First-principles data

## In3GaTe2Se2 (P3m1, no. 156), uniaxial [1-100] strain of +0.5%
r2SCAN meta-GGA results
computed lowest direct band-gap energy E_dir: 0.509 eV

## WMoSeTe2S (P3m1, no. 156), biaxial ε_∥ = +1.5%, (0001) plane
DFT-LDA results
computed lowest direct band-gap energy E_dir: 0.711 eV

## WSSe (P-6m2, no. 187)
r2SCAN meta-GGA results
computed lowest direct band-gap energy E_dir: 1.099 eV
measured: WSSe (alloy, P63/mmc): optical gap 1.77 eV (1 layer, micro-photoluminescence peak)

## β-copper monobromide (P63mc, no. 186)
GW (G0W0@LDA) results
computed lowest direct band-gap energy E_dir: 1.286 eV
measured: CuBr (F-43m): band gap 3.07 eV (1.6 K)

## ordered AlSe0.75S0.25 (P3m1, no. 156)
HSE06 hybrid DFT results
computed lowest direct band-gap energy E_dir: 3.134 eV

## ordered CaCl0.4Br1.6 (P4/n, no. 85), at the lattice parameters of Sr5Cl2Br8
HSE06@PBE results
computed lowest direct band-gap energy E_dir: 5.463 eV

## cubic zirconium oxide
rev-vdW-DF2 results
computed lowest direct band-gap energy E_dir: 3.741 eV
measured: ZrO2 (monoclinic, P21/c): smallest direct gap 5.3 eV (electron energy loss spectroscopy)

## LiCuBr2 (P-4m2), +1.5% biaxial strain in the (001) plane, other dimensions held
B3PW91 results
computed lowest direct band-gap energy E_dir: 2.956 eV

## BaPbO3 (Imma), +1% uniaxial strain along [100], other dimensions held
HSE06@PBE results
computed lowest direct band-gap energy E_dir: 0.475 eV

## InGaAlAs3 (P3m1, no. 156)
LAK results
computed lowest direct band-gap energy E_dir: 0.792 eV

## 2H-lead diiodide, biaxial ε_∥ = -3.6%, (0001) plane
HSE06@PBE results
computed lowest direct band-gap energy E_dir: 2.840 eV
measured: unstrained PbI2 (P-3m1): band gap 2.55 eV

## ordered In0.75Ga0.25Se (P3m1, no. 156)
HSE06@PBE results
computed lowest direct band-gap energy E_dir: 0.829 eV

## CSi2O6 (C222)
HSE06@PBE results
computed lowest direct band-gap energy E_dir: 8.037 eV

## GaAl3O6 (R3)
AM05 results
computed lowest direct band-gap energy E_dir: 4.922 eV
measured: GaAl3O6 (alloy, R-3c): band gap 7.88 eV (film, XPS energy-loss onset)

## ordered Hg0.25Zn0.75S (P3m1, no. 156)
GW (G0W0@PBEsol) results
computed lowest direct band-gap energy E_dir: 1.397 eV

## GaInAl2N4 (P4/mmm, no. 123)
r2SCAN meta-GGA results
computed lowest direct band-gap energy E_dir: 2.966 eV

## Ca2OsH6 (Fm-3m), +1% biaxial strain in the (110) plane
HSE06 hybrid DFT results
computed lowest direct band-gap energy E_dir: 4.036 eV

## CaC2-I (I4/mmm)
rSCAN results
computed lowest direct band-gap energy E_dir: 2.706 eV

## Na2Bi2Te3Se (Imm2, no. 44)
HSE06@PBE results
computed lowest direct band-gap energy E_dir: 0.895 eV

## B1 lithium chloride, uniaxial [111] strain of +2%
GW (G0W0@LDA) results
computed lowest direct band-gap energy E_dir: 8.858 eV
measured: unstrained LiCl (Fm-3m): band gap 9.33 eV

## AuCu2I3 (P3m1, no. 156)
r²SCANh results
computed lowest direct band-gap energy E_dir: 1.643 eV

## HfO2 (hafnium dioxide) (P-3m1, no. 164), [11-20], [0001] shear strain component = +3.6%
GGA-PBEsol results
computed lowest direct band-gap energy E_dir: 4.957 eV
measured: unstrained HfO2 (phase not stated): smallest direct gap 5.9 eV

## HfZrGe2O8 (Pmm2, no. 25)
GGA-PBEsol results
computed lowest direct band-gap energy E_dir: 1.195 eV

## zinc-blende gallium mononitride (F-43m, no. 216), biaxial ε_∥ = +1%, (001) plane
LDA (VWN) results
computed lowest direct band-gap energy E_dir: 1.655 eV
measured: unstrained GaN (zincblende, F-43m): band gap 3.3 eV (low temperature)